Simulation summary

| compound | symmetry | method | calculated band-gap energy [eV] | experimental value |
|---|---|---|---|---|
| LiPdBr$_6$ | C2/m, no. 12 | r²SCAN+rVV10 | 0.0 | - |
| Ni(SO$_4$)$_2$ | C2/m, no. 12 | r²SCAN+U+rVV10 | 0.6 | - |
| CuCo$_{11}$O$_{16}$ | P2/m, no. 10 | HSE06 hybrid DFT | 2.1 | - |
| C$_5$H$_7$N$_3$O$_2$S | P2$_1$/c, no. 14 | r²SCAN+rVV10 | 3.8 | - |
| TiMoCo$_6$ | Pmm2, no. 25 | r2SCAN meta-GGA | 0.0 | - |
| BaAcMnS$_4$ | Cmcm, no. 63 | r2SCAN meta-GGA | 0.0 | - |
| CuAuGa2Te4 | I-4 | HSE06 hybrid DFT | 0.9 | - |
| K3Ce3GeS8 | R-3m | r²SCAN+rVV10 | 0.0 | - |
| YbH$_2$P$_2$O$_7$ | C2/c, no. 15 | HSE06 hybrid DFT | 2.4 | - |
| SrCrO4 | P21/c | GW (G0W0 from r²SCAN) | 5.3 | band gap = 2.45 eV (monazite-type, optical absorption) |
| Pd$_2$AsO$_6$ | P4$_2$/mnm, no. 136 | HSE06 hybrid DFT | 0.0 | - |
| CCOC | I4/mmm, no. 139 | HSE06 hybrid DFT | 3.0 | band gap = 2.0 eV (single crystal, 77 K, scanning tunnelling spectroscopy) |
| NaAgPo | P4/nmm, no. 129 | HSE06 hybrid DFT | 0.3 | - |
| Cu$_3$Ag | C2/c, no. 15 | r2SCAN meta-GGA | 0.0 | - |
| Pt$_{12}$GaSn$_3$ | P4/mmm, no. 123 | r2SCAN meta-GGA | 0.0 | - |
| V(SO$_4$)$_2$Cl | C2/m, no. 12 | HSE06 hybrid DFT | 1.5 | - |
| monoclinic ferric orthophosphate | P2$_1$/c, no. 14 | HSE06 hybrid DFT | 4.2 | - |
| Ag$_4$SbSe$_5$ | I4/m, no. 87 | r2SCAN meta-GGA | 0.0 | - |
| Y$_3$In$_2$Al | P4/mmm, no. 123 | r2SCAN meta-GGA | 0.0 | - |
| K3I2Br | Immm | HSE06 hybrid DFT | 5.0 | - |
| AuSbAs$_2$ | C2/m, no. 12 | HSE06 hybrid DFT | 0.0 | - |
| Ca$_3$ZnCoO$_6$ | C2/c, no. 15 | HSE06 hybrid DFT | 2.8 | - |
| CaSiP$_2$ | I$\bar{4}$2d, no. 122 | HSE06 hybrid DFT | 2.0 | - |
| Sr$_3$LaFe$_2$Ta$_2$O$_{12}$ | P1, no. 1 | HSE06 hybrid DFT | 1.0 | - |